Computed values

Ge3C [P3m1], +0.8% biaxial strain in the (0001) plane / GFN1-xTB (tight binding) / volume: 18.8 Å³/atom
HfSeTe, 2D sheet / DFT-PBEsol / mean in-plane Young's modulus of the sheet: 49.05 N/m
rhombohedral lithium bismuthate (LiBiO3) [R-3c] / MACE-MPA-0+D3(BJ) (machine-learned potential) / shear modulus (Hill average): 50.15 GPa / Young's modulus (Hill average): 131.2 GPa / elastic constant C11: 191.7 GPa / elastic constant C12: 87.19 GPa / elastic constant C13: 77.89 GPa / elastic constant C33: 158.7 GPa
wurtzite zinc(II) selenide [P63mc], +1% uniaxial strain along [0001], other dimensions held / DFT-PBE / calculated smallest direct gap: 1.148 eV; vs expt.: unstrained ZnSe (wurtzite, P63mc): band gap 2.8 eV (300 K, direct)
trigonal InGa5SbAs5 [P3m1], -1% biaxial strain in the (0001) plane / DFT (r2SCAN) / energy relative to the unstrained cell: 2.457 meV/atom / mean in-plane stress, positive in tension: -1.545 GPa
rhombohedral Fe2SbBr [R-3m] / AM05 / net magnetic moment: 1.24 μB/atom
tetragonal BaCaTiSnO6 [I-4] / DFT-PBEsol (remark: doubtful: it includes the strain energy of another functional's geometry) / formation energy: -2.71 eV/atom
orthorhombic CaCd2S3 [Cmmm] / PET-MAD-S 1.6 (machine-learned potential) / formation energy: -1.02 eV/atom
monoclinic Ga5AlP3As3 [Cm] / DFT (r2SCAN) (remark: doubtful: it includes the strain energy of another functional's geometry) / formation energy: -0.51 eV/atom
trigonal zinc germanium dinitride (ZnGeN2) [P3m1] / revPBE+D3(BJ) / volume: 11.8 Å³/atom; vs expt.: ZnGeN2 (Pna21): volume 11.40 Å³/atom (diffraction)
tetragonal Ag5FBr4 [I4/mmm] / GFN1-xTB (tight binding) / lowest optical phonon at the zone centre (negative if imaginary): -47.61 cm⁻¹
orthorhombic Hg2CdSTe2 [Imm2], on the lattice of Hg2ZnSTe2 / DFT-PBEsol (remark: without LO-TO splitting) / highest zone-center phonon frequency: 275 cm-1
cubic antimony(III) fluoride (SbF3) [Fm-3m] / PET-OMAD-S (machine-learned potential) (remark: without LO-TO splitting) / highest zone-center phonon frequency: 353 cm-1
GeIn2S2Te2, 2D sheet / DFT-PBE (remark: doubtful) / work function: 4.50 eV
orthorhombic tantalum(V) oxide (Ta2O5) [Pmm2] / DFT-PBEsol / calculated smallest direct gap: 2.613 eV; vs expt.: Ta2O5 (Amm2): band gap 4.0 eV (powder, diffuse reflectance)
monoclinic MnSbS2Br [C2/m], spins ferromagnetic / DFT-PBEsol / net magnetic moment: 1.00 μB/atom